{"compound": "Cd5BeSSe5", "space_group": "P3m1", "method": "HLE17", "orientationally averaged effective hole mass (harmonic average) [m₀]": 0.502}
{"compound": "Rb2Al2BiAsH2", "space_group": "No. 6", "system": "-0.8% strain applied along the [010] axis", "method": "HSE06", "volume [Å³ per atom]": 26.0}
{"compound": "GeS2", "space_group": "I-42d", "system": "+1% biaxial strain in the (100) plane", "method": "GGA-PBEsol", "E_strain [meV atom⁻¹]": 0.452, "average in-plane stress (σxx + σyy)/2 (tensile > 0) [GPa]": 0.563}
{"compound": "CrB", "space_group": "Cmcm", "method": "r²SCAN", "N(E) within ~0.2 eV of EF [states/eV per atom]": 0.595, "Fermi-surface average of vF [10⁵ m/s]": 3.688}
{"compound": "RuCo2Pt5Ni2", "space_group": "P2/m", "method": "HSE06", "remark": "doubtful", "volume [Å³ per atom]": 14.1}
{"compound": "HfNbSe2Te2", "space_group": "No. 12", "method": "PBEsol+DMFT", "maximum long-time d-shell magnetic moment in the paramagnetic phase [Bohr magnetons]": 0.284, "maximum instantaneous local moment of a d shell [Bohr magnetons]": 1.759, "QP mass enhancement": 1.151}
{"compound": "HfTi2N2", "space_group": "No. 71", "method": "HSE06", "theoretical VBM–CBM gap [eV]": 0.00}
{"compound": "titanium", "space_group": "No. 227", "method": "GGA-PBEsol", "K0 [GPa]": 103, "measured": "Ti (P63/mmc): bulk modulus 108 GPa (polycrystal, 293 K)"}
{"compound": "In2GaBAs4", "space_group": "No. 121", "method": "r2SCAN+SOC", "remark": "doubtful: it includes the strain energy of another functional's geometry", "ΔHf [eV per atom]": -0.19}
{"compound": "RePtS2Se2", "space_group": "Cm", "method": "r2SCAN+rVV10", "theoretical VBM–CBM gap [eV]": 0.00}
{"compound": "Co3PdNi4", "space_group": "C2/m", "system": "-1% biaxial strain in the (100) plane", "method": "GGA-PBEsol", "a [Å]": 7.999, "b-axis length [Å]": 3.464, "unit-cell edge length c [Å]": 6.955, "crystal density [g/cm3]": 9.898, "average nearest-neighbor distance [Å]": 2.421, "shortest bond length from Pd to its first coordination sphere [Å]": 2.516}
{"compound": "HfNi3Si4", "space_group": "No. 6", "system": "-4.5% equibiaxial strain in (010)", "method": "GGA-PBEsol", "volume [Å³ per atom]": 13.0}
{"compound": "cadmium metasilicate", "space_group": "No. 148", "method": "WC", "G_Hill [GPa]": 71.67, "VRH-averaged elastic modulus E [GPa]": 190.4, "elastic constant C11 [GPa]": 364.3, "elastic constant C12 [GPa]": 147.8, "elastic constant C13 [GPa]": 100.7}
{"compound": "Cr3In", "space_group": "No. 223", "method": "BEEF-vdW", "remark": "doubtful: the cell is unstable against strain in DFT", "G_Hill [GPa]": 51.31, "VRH-averaged elastic modulus E [GPa]": 140.9, "elastic constant C11 [GPa]": 256.6, "elastic constant C12 [GPa]": 148.5, "elastic constant C44 [GPa]": 49.58, "Poisson's ratio νH in the Hill approximation": 0.373}
{"compound": "oxygen", "space_group": "No. 136", "method": "rVV10", "volume [Å³ per atom]": 17.5}
{"compound": "manganese(II) selenide", "space_group": "No. 164", "system": "-2% equibiaxial strain in (0001)", "method": "LDA (VWN)", "theoretical VBM–CBM gap [eV]": 0.27, "measured": "unstrained MnSe (NaCl type, Fm-3m): band gap 2.5 eV"}
{"compound": "CrBrI2", "space_group": "No. 63", "method": "rev-vdW-DF2+U", "remark": "not the ground state", "net magnetization [μB/atom]": 0.75}
{"compound": "titanium diselenide", "space_group": "No. 205", "method": "LDA", "remark": "doubtful: it includes the strain energy of another functional's geometry", "energy relative to the 1T phase [meV atom⁻¹]": 289.7}
{"compound": "BaCaCu8P4", "space_group": "No. 12", "method": "GGA-PBEsol", "volume [Å³ per atom]": 15.8}
{"compound": "Ti3MoCu2", "space_group": "No. 164", "method": "PET-OMat-S (machine-learned potential)", "ΔHf [eV per atom]": -0.10}
{"compound": "Rb2Pb2AsP", "space_group": "No. 160", "method": "SevenNet-l3i5 (machine-learned potential)", "remark": "without LO-TO splitting", "ω_max(Γ) [cm⁻¹]": 226}
{"compound": "Ta3WSi2C6", "space_group": "No. 156", "method": "MACE-MPA-0 (machine-learned potential)", "lowest optical-branch frequency at the BZ center (negative for an imaginary mode) [cm⁻¹]": 35.28}
{"compound": "Ti5Sb", "space_group": "Cmmm", "method": "MACE-MPA-0 (machine-learned potential)", "remark": "doubtful: it relaxed to a cell whose proportions differ from the given one's by over 8%", "K0 [GPa]": 104}
{"compound": "LaZrNi2Ge2", "space_group": "No. 164", "method": "GGA-PBEsol", "N(E) within ~0.2 eV of EF [states/eV per atom]": 0.594}
{"compound": "TiVN2", "space_group": "No. 12", "system": "-0.75% strain applied along the [001] axis", "method": "GFN1-xTB (tight binding)", "volume [Å³ per atom]": 8.3}
{"compound": "Y3Pt2AuIn3", "space_group": "P-62m", "method": "SevenNet-l3i5 (machine-learned potential)", "lowest optical-branch frequency at the BZ center (negative for an imaginary mode) [cm⁻¹]": 55.97}
{"compound": "Fe5Co2Ni", "space_group": "No. 35", "system": "uniaxial ε_[100] = +2%, ε⊥ = 0", "method": "EAM (force field)", "E_strain [meV atom⁻¹]": 2.875, "σ (uniaxial, tension positive) [GPa]": 3.985}
{"compound": "cubic inverse perovskite Ca3SiO", "method": "GGA-PBEsol", "volume [Å³ per atom]": 20.3, "measured": "Ca3SiO (Pnma): volume 20.98 Å³/atom (diffraction)"}
{"compound": "AgFe2SbTe4", "space_group": "No. 5", "method": "r²SCAN", "N(E) within ~0.4 eV of EF [states/eV per atom]": 0.509, "near-EF spin polarization [%]": -45.68, "maximum local spin moment [Bohr magnetons]": 3.369, "E − E(I-42m ordering) [meV atom⁻¹]": -14.48}
{"compound": "Ga2CS", "space_group": "No. 122", "method": "r²SCAN", "elastic constant C13 [GPa]": 84.19, "elastic constant C33 [GPa]": 180.2, "elastic constant C44 [GPa]": 94.73, "polycrystalline shear wave velocity [km/s]": 3.835, "Debye temperature (elastic) [K]": 504.7}
{"compound": "FeCoSi", "space_group": "No. 62", "system": "-1.2% equibiaxial strain in (010)", "method": "MACE-MPA-0 (machine-learned potential)", "volume [Å³ per atom]": 10.9}
{"compound": "TaCo6Cu", "space_group": "No. 123", "system": "+3% strain applied along the [001] axis", "method": "rMS-RPBEl", "N(E) within ~0.2 eV of EF [states/eV per atom]": 0.626, "near-EF spin polarization [%]": -81.39, "maximum local spin moment [Bohr magnetons]": 1.706}